Calculated properties

Pb$_2$CaTa$_3$O$_9$ (space group P4/mmm, no. 123), -0.5% equibiaxial strain in (001) by PBEsol -> V/N 12.9 A^3/atom
BaSi$_2$ (barium silicide) (space group P6/mmm, no. 191) by PBEsol -> V/N 24.2 A^3/atom; vs observed: volume = 26.87 Å³/atom (diffraction)
Ti$_2$CN (space group P4/mmm, no. 123) by r²SCAN -> V/N 9.8 A^3/atom
SnSi$_7$C$_4$Ge$_4$ (space group P3m1, no. 156) by PBEsol -> V/N 16.0 A^3/atom
MgHgZn3S5 (space group R3m) by PET-OMat-S (machine-learned potential) -> V/N 22.0 A^3/atom
tetragonal dimolybdenum boride (space group I4/mcm, no. 140) by r²SCAN -> V/N 12.2 A^3/atom; vs observed: volume = 12.15 Å³/atom (diffraction)
Sn$_2$Si$_3$Ge$_5$ (space group C2, no. 5), uniaxial strain ε = -1% along [100] by GFN1-xTB (tight binding) -> V/N 24.6 A^3/atom
FeTi$_2$Te$_3$Se (space group Cm, no. 8) by vdW-DF-C09 -> V/N 21.9 A^3/atom